Simulation summary

When C40H24S2 (P-1) is measured, the optical gap is 1.81 eV (film, UV-vis absorption onset). Calculations on C₄₀H₂₄S₂ (P1̄) with HSE06+D3(BJ) yield a theoretical minimum direct band gap of 1.257 eV.